barium antimonate (P3̄1m, #162), (101̄1)-oriented surface
functional: r2SCAN
γ_surf: 0.88 J m-2

Ba3Fe2O6 (I4/mmm)
functional: r²SCAN+U
formation enthalpy: -2.46 eV per atom

Ru₇Mo (P6̄m2, #187)
functional: r2SCAN
V/N: 13.7 Å³ per atom

Sn₄Ni₃ (C2/m, #12)
functional: PBEsol
G-modulus: 55 GPa
modulus of elasticity in tension: 143 GPa
experiment: shear modulus = 50 GPa (293 K, from Young's modulus and Poisson's ratio measured in compression), Young's modulus = 136 GPa

tetragonal molybdenum digermanide
functional: r2SCAN
G-modulus: 151 GPa
modulus of elasticity in tension: 353 GPa

LiCdSb (P63mc)
functional: r2SCAN
bulk modulus K: 36 GPa

Pd₅FeN (Cmmm, #65)
functional: r2SCAN
magnetic moment per atom: 0.00 μ_B/atom

Ba₂Sb₂O₇ (Imma, #74)
functional: r2SCAN
theoretical energy band gap: 1.82 eV

ZrTaC2 (R-3m)
functional: the RPA on formation and cohesion (on r²SCAN's orbitals)
RPA atomization energy per atom: 7.98 eV per atom

Cs2K4Co2O5 (P42/mnm)
functional: r²SCAN+rVV10
G-modulus: 8 GPa
modulus of elasticity in tension: 23 GPa

LaCuGa3 (I4mm)
functional: r2SCAN
formation enthalpy: -0.61 eV per atom

Ir₃MnCa₂ (R3̄m, #166)
functional: r2SCAN
G-modulus: 54 GPa
modulus of elasticity in tension: 144 GPa